Calculated properties

[r2SCAN+SOC] HfAg4 [I4/mmm]: computed band gap = 0.00 eV
[r2SCAN+rVV10] VRuNiGa [I-4m2], (100) surface, 7.6 Å film: surface energy = 2.82 J/m2
[r2SCAN meta-GGA] Cs2Mn3Te4 [Ibam, orthorhombic] (remark: not the ground state): lattice constant a = 6.631 Å, lattice constant b = 13.02 Å, lattice constant c = 15.57 Å; vs experiment: a = 6.454, b = 12.752, c = 15.387 Å (108 K, diffraction, on the paper's own axes)
[OFR2] Mg2TiSn [P4/mmm, tetragonal], neutral antisite titanium on the magnesium sublattice, 32-atom cell, μi = μi(pure element) (remark: doubtful: it includes the strain energy of another functional's geometry): defect formation energy = 0.00 eV
[HSE06 hybrid DFT] Ti3Zn2Ga [P4/mmm], (110) surface, 4.0 Å film: work function = 3.84 eV
[mBEEF] Si3Ge5O16 [P1, triclinic] (remark: doubtful: it includes the strain energy of another functional's geometry): energy of formation = -2.30 eV/atom
[CAM-B3LYP] wolframite-type ScTaO4: onset of strong absorption (10 per μm) = 9.130 eV, reflectance at 589 nm = 9.515 %, refractive index at 589 nm = 1.892, extinction coefficient at 589 nm = 0.000, refractive index at 193 nm = 2.098, extinction coefficient at 193 nm = 0.000
[DFT (PBEsol)] Hf5C4N [C2/m, monoclinic], (100) slab, 4.7 Å thick film: density of states within about 0.2 eV of the Fermi level = 0.892 states/eV per atom
[r2SCAN meta-GGA] LiScC2O6 [R-3, rhombohedral], neutral native carbon interstitial, simulation box of 30 atoms: computed widest gap near the Fermi level = 2.080 eV, computed gap between filled and empty levels = 2.080 eV
[DFT (PBEsol)] ScCuHfS4 [Imma, orthorhombic], substitutional phosphorus on the sulfur site (next to 1 Cu, 1 Hf and 2 Sc), substituted fraction x = 1/16: substitution energy = 2.39 eV
[rev-vdW-DF2] La3Al2 [P4/mbm, tetragonal]: density of states within about 0.4 eV of the Fermi level = 1.347 states/eV per atom
[BEEF-vdW] LaBr2 [R3m], sheet, 2 layers: work function = 4.30 eV
[r2SCAN+rVV10] B3 BeS, substitutional silicon on the beryllium site, substituted fraction x = 1/27: computed widest gap near the Fermi level = 2.309 eV, computed gap between filled and empty levels = 0.421 eV; vs experiment: undoped BeS (F-43m): band gap 5.5 eV
[HISS] Au6Ag2Ge [Cmmm], (010) surface, 7.0 Å film: density of states within about 0.2 eV of the Fermi level = 0.314 states/eV per atom
[HSE06 hybrid DFT] Pt3SeS5, substitutional antimony on the platinum site (next to 6 S) in a sheet, substituted fraction x = 1/9 (remark: doubtful): electron affinity = 4.32 eV
[HSE06 hybrid DFT] NiAuSnSb [P3m1, trigonal], (11-20) slab, 8.2 Å thick film: computed band gap = 0.00 eV